Simulation summary

* Ca2ThMn4Si4 (I4/mmm): r²SCAN maximum local magnetic moment 3.48 Bohr magnetons, magnetization 0.00 T, magnitude of the spin polarisation P at the Fermi energy 0.0 %, energy gain of the FM state over the most stable alternative spin configuration -170 meV per magnetic atom
* AgMnF3 (R3m): r²SCAN+U maximum local magnetic moment 4.06 Bohr magnetons, magnetization 0.00 T, energy gain of the FM state over the most stable alternative spin configuration -16 meV per magnetic atom
* HgBe4S5 (I-4): r²SCAN+rVV10 formation energy -0.99 eV atom⁻¹
* LiBePO4 (Pna21): r²SCAN density 2.64 g/cc, decomposition energy (negative if stable) 10 meV atom⁻¹, E_coh per atom 5.57 eV atom⁻¹
* NiCoF6 (R-3): r²SCAN formation energy -2.05 eV atom⁻¹
* CaCuP (P63/mmc): HSE06 theoretical energy gap 0.41 eV [expt.: CaCuP (hexagonal, planar Cu-P sheets, P63/mmc): optical gap 2.5 eV (film, optical transmission and reflection)]
* Mn5O4F2 (P-4m2): r²SCAN+U maximum local magnetic moment 4.05 Bohr magnetons, magnetization 0.00 T, energy gain of the FM state over the most stable alternative spin configuration -144.2 meV per magnetic atom
* K2CoO3 (Cmcm), transition: Néel: r²SCAN+U fit to orders Curie-Weiss temperature from energy mapping -146 K, spin-wave bandwidth (total-energy mapping method) 26 meV, magnon speed from a fit to the energies of magnetic configurations 10.5 km/s
* NaMn2H3O (I-4m2): r²SCAN formation energy -0.60 eV atom⁻¹
* full-Heusler Co2TiGe: r²SCAN formation energy -0.50 eV atom⁻¹ [expt.: formation enthalpy -237 kJ/mol (give or take 0.039, at 298 K, by direct synthesis calorimetry)]
* Li3Mg8Si4 (Pm-3m): r²SCAN density 1.97 g/cc, decomposition energy (negative if stable) 152 meV atom⁻¹, E_coh per atom 2.53 eV atom⁻¹, density of states at the Fermi energy 0.43 per eV per atom
* ordered Hf0.5Zr0.5 (Pmmm): r²SCAN formation energy 0.02 eV atom⁻¹